Computed values

[GGA-PBE] CsBaCl3 in Pnma: computed lowest direct bandgap = 5.11 eV
[r²SCAN] Rb2Fe3O2(BO3)2 in C2, #5: mean atomic volume = 14.0 Å^3/atom
[HSEsol] NaTl2SbCl6 in Fm-3m, #225: computed band gap = 3.54 eV
[HSE] Ba4Bi2Te in I4/mmm: ΔHf = -1.08 eV atom⁻¹
[r²SCAN] Ta2V3Os3 in C2, #5, no spin: crystal density = 15.18 g/cm^3, cohesive energy of the solid = 7.11 eV atom⁻¹, DOS at the Fermi level = 0.72 per eV per atom
[r2SCAN+rVV10] MgTlBi in P-62m: mean atomic volume = 29.2 Å^3/atom
[r²SCAN] cadmium disulfate in P2_12_12_1, #19: mean atomic volume = 14.6 Å^3/atom
[r²SCAN] NaLiSiO3 in Pna2_1, #33: ΔHf = -2.62 eV atom⁻¹
[r²SCAN] KAu(CN)2 in R-3, #148: ΔHf = -0.14 eV atom⁻¹
[r2SCAN+rVV10] PbAu2Se2 in I41/amd: ΔHf = -0.21 eV atom⁻¹
[r2SCAN+rVV10] YbI2 in P63mc: crystal density = 6.02 g/cm^3, cohesive energy of the solid = 3.46 eV atom⁻¹ [observed: YbI2 (hexagonal, P-3m1): density = 5.8 g/cm³]
[HSE] BaAg2SnSe4 in I222, #23: computed band gap = 0.97 eV [observed: band gap = 1.42 eV (298 K, diffuse reflectance)]
[r²SCAN] ankerite (CaFe(CO3)2): computed lowest direct bandgap = 1.22 eV
[r²SCAN] TiSnO4 in P2/c, #13: ΔHf = -2.58 eV atom⁻¹
[r²SCAN] Fe3Si2O8 in P21/c: ΔHf = -2.19 eV atom⁻¹
[r²SCAN] Sc2NiPdP2 in Pmn21: total magnetic moment per atom = 0.00 μ_B/atom
[r²SCAN] ScNi2Si in Cmcm: total magnetic moment per atom = 0.00 μ_B/atom
[GGA-PBE] Li2Ir3B2 in Pbam: computed band gap = 0.00 eV
[r2SCAN+rVV10] NaLiZnS2 in P3m1, #156: computed band gap = 2.48 eV [observed: NaLiZnS2 (alloy, P-3m1): band gap = 3.41 eV (UV-Vis transmission)]
[HSE] SrGe3Br5 in P-3m1, #164: computed band gap = 0.39 eV
[r²SCAN] KTO in Fd-3m, #227: ΔHf = -2.88 eV atom⁻¹ [observed: KTaO3 (perovskite, Pm-3m): formation enthalpy = -1408 kJ/mol, or -2.919 eV/atom (powder, calorimetry)]
[r2SCAN+U] RaBaFeWO6 in P4_2/mmc, #131: crystal density = 8.35 g/cm^3, E_hull (compound itself excluded from the hull) = 4 meV/atom
[an optimally tuned hybrid (PBE-based)] layered lithium niobite: optimally tuned αSR = 15.3 %, position variance ⟨r²⟩ − ⟨r⟩² of the tuning Wannier function = 5.10 Å²
[an optimally tuned hybrid (PBE-based)] Lu2CdTe4 in Fd-3m, #227: optimally tuned αSR = 39.3 %, position variance ⟨r²⟩ − ⟨r⟩² of the tuning Wannier function = 3.17 Å²